Computed values

SevenNet-0 (machine-learned potential) predicts that CsAuICl (space group Cm) (remark: doubtful: it relaxed to a cell whose proportions differ from the given one's by over 8%) has a lowest ω$_{opt}$(Γ) (< 0 if imaginary) of 32.99 1/cm. LDA gives Sc$_3$As$_2$S (space group Immm) (20 GPa) a theoretical band gap E$_g$ of 0.00 eV. PBEsol predicts that Ca$_6$CuAu$_2$Bi$_3$ (space group Immm) has a Voigt–Reuss–Hill shear modulus of 26.74 GPa, a Young's modulus (Voigt–Reuss–Hill average) of 67.20 GPa, a max. Γ phonon freq. (computed cell) of 195.0 1/cm, an energy relative to the composition-weighted average of Ca$_2$AuBi and Ca$_2$CuBi in their Fm-3m forms of -0.216 meV atom⁻¹, a polycrystalline Poisson's ratio ν (Hill average) of 0.257 and a longitudinal sound speed in the polycrystalline material of 3.404 km s⁻¹. HSE06 predicts that Zn$_5$AgSi (space group P4/mmm) has an electronic DOS in a window of about ±0.2 eV centered on the Fermi energy of 0.191 states/eV per atom. AIREBO (force field) gives carbon (C) (space group Fd-3m) (-1.5% axial strain in the [110] direction) a volume per atom of 5.5 Å3/atom. In the lab, unstrained C (Fd-3m) shows a volume of 5.67 Å³/atom (293 K, diffraction). r²SCAN predicts that NbRh$_3$Al$_2$ (space group P4/mmm) (remark: without LO-TO splitting) has a top zone-centre optical mode of 375 1/cm. PET-MAD-S 1.6 (machine-learned potential) gives CsKSe$_6$At$_2$ (space group R3) a ΔH$_f$ of -0.44 eV/atom. GFN1-xTB (tight binding) predicts that Ge$_6$SiC (space group R3m) (+1% axial strain along [0001] at fixed cross-section) has an electronic DOS in a window of about ±0.2 eV centered on the Fermi energy of 0.128 states/eV per atom, a strain energy of 1.014 meV atom⁻¹ and a σ$_{uniaxial}$ (tensile > 0) of 1.516 GPa. TASK predicts that CdHgZn$_2$Se$_4$ (space group P3m1) has an electron effective mass of 0.13 mₑ. PET-MAD-S 1.6 (machine-learned potential) gives Sc$_6$Si$_2$TeSe$_3$ (space group C2) a ΔH$_f$ of -1.45 eV/atom. HSE06+BSE gives KHBr$_2$ (space group C2/c) (fixed KHI$_2$ cell) a binding energy E$_{bind}$ of the lowest momentum-direct exciton of 1.515 eV, a lowest bright exciton energy of 4.211 eV and a refractive index at λ = 589 nm from the Bethe–Salpeter equation of 1.762. r2SCAN+rVV10 gives AgPN$_2$ (space group I-42d) a hole conductivity effective mass (directional harmonic mean) of 1.280 mₑ. BEEF-vdW predicts that CuAu-type copper indium disulfide has a volume per atom of 22.3 Å3/atom. As measured, CuInS2 (I-42d) has a volume of 21.20 Å³/atom (diffraction). PET-MAD-S 1.6 (machine-learned potential) gives MgPb$_2$SSe$_2$ (space group Cmc2$_1$) a volume per atom of 27.6 Å3/atom. MACE-MPA-0 (machine-learned potential) predicts that CsRbThBaS$_4$ (space group P2/m) (fixed CsRbThPbS$_4$ cell) (remark: without LO-TO splitting) has a top zone-centre optical mode of 274 1/cm. HSE06 predicts that Ir4Cu3 (space group R3) (at 5 GPa) has a lowest ω$_{opt}$(Γ) (< 0 if imaginary) of 106.7 1/cm. r²SCAN predicts that Fe6Ga3AlV2 (space group Immm) (remark: doubtful) has a net spin moment of 0.09 Bohr magnetons per atom. r²SCAN gives Mg$_2$Ge$_3$O$_8$ (space group C2/m) a volume per atom of 10.3 Å3/atom. HSE06 predicts that HfNbGe$_2$ (space group Imm2) has a ΔH$_f$ of -0.25 eV/atom. PBEsol predicts that SrLaAsS (space group R3m) (+1.8% shear strain between [11-20] and [0001]) has a lowest ω$_{opt}$(Γ) (< 0 if imaginary) of 95.81 1/cm. PBEsol predicts that ordered Mg$_{0.5}$Zn$_{0.5}$O (space group R3m) ((0001) in-plane biaxial strain of +1%) (remark: doubtful) has a hole conductivity effective mass (directional harmonic mean) of 0.684 mₑ. PBEsol+D3(BJ) predicts that sodium lanthanum disulfide (NaLaS$_2$) (space group R-3m) has a theoretical direct band gap of 2.718 eV. r²SCAN predicts that brookite (titanium(IV) oxide) (-0.8% axial strain in the [001] direction) has a lowest ω$_{opt}$(Γ) (< 0 if imaginary) of 123.6 1/cm, a mean clamped-ion dielectric constant of 6.383 and an isotropically averaged refractive index n(λ → ∞) of 2.527. In experiments on unstrained TiO2 (brookite, Pbca), the refractive index is 2.7. In experiments on unstrained TiO2 (rutile, P42/mnm), the electronic permittivity is 7.37 (weighted mean over directions). HSE06 predicts that Sc$_6$ZnHg$_2$Al$_3$ (space group Cmmm) has a theoretical band gap E$_g$ of 0.00 eV.